{"formula": "corundum V2O3", "sg": "R-3c", "case": "+2% biaxial strain in the (11-20) plane, other dimensions held", "measured": "unstrained V2O3 (R-3c): ordered moment = 1.2 μB (for V)", "xc": "HSE06", "remark": "doubtful: it relaxed to a cell whose proportions differ from the given one's by over 8%", "maximum site-projected spin moment [μ_B]": 1.686, "E(ε) − E(0) [meV atom⁻¹]": 12.57, "mean biaxial stress (tension positive) [GPa]": 9.527}
{"formula": "vanadyl molybdate (VMoO5)", "sg": "P4/n", "measured": "ordered moment = 0.41 μB (for V, 2 K, neutron powder diffraction)", "xc": "BEEF-vdW", "remark": "doubtful: it relaxed to a cell whose proportions differ from the given one's by over 8%", "maximum site-projected spin moment [μ_B]": 0.909}
{"formula": "Mn2ZrO6", "sg": "P-31m", "xc": "PBEsol", "remark": "not the ground state", "maximum site-projected spin moment [μ_B]": 2.490}
{"formula": "M'-type gadolinium tantalate", "case": "+1% isotropic strain within the (001) plane", "xc": "rev-vdW-DF2+U", "maximum site-projected spin moment [μ_B]": 6.843}
{"formula": "PtNO2F6", "sg": "Cmmm", "case": "at 1 GPa", "xc": "HSE06+D3(BJ)", "maximum site-projected spin moment [μ_B]": 0.496}
{"formula": "CdI2-type vanadium diiodide", "case": "uniaxially strained by +3% along [1-100], zero transverse strain", "xc": "DD-RSH-CAM", "maximum site-projected spin moment [μ_B]": 2.860}
{"formula": "gadolinium vanadate (GdVO4)", "sg": "P2/c", "case": "cell parameters taken from GdTaO4", "xc": "HSE06", "maximum site-projected spin moment [μ_B]": 6.953}
{"formula": "TaZrVO6", "sg": "P4_2nm", "xc": "HSE06", "maximum site-projected spin moment [μ_B]": 1.666}
{"formula": "VCa5O6", "sg": "C2/m", "case": "ε_[010] = +2%, uniaxial", "xc": "vdW-DF-C09", "remark": "not the ground state", "maximum site-projected spin moment [μ_B]": 2.520}
{"formula": "SnCoCl2F4", "sg": "P-1", "xc": "PBEsol+SOC", "maximum site-projected spin moment [μ_B]": 2.599, "maximum magnitude of the site-projected orbital moment [μ_B]": 0.237}
{"formula": "RhBaSbO6", "sg": "P312", "xc": "r2SCAN", "maximum site-projected spin moment [μ_B]": 0.998}
{"formula": "GaInCr2O8", "sg": "Imm2", "xc": "HISS", "maximum site-projected spin moment [μ_B]": 1.129}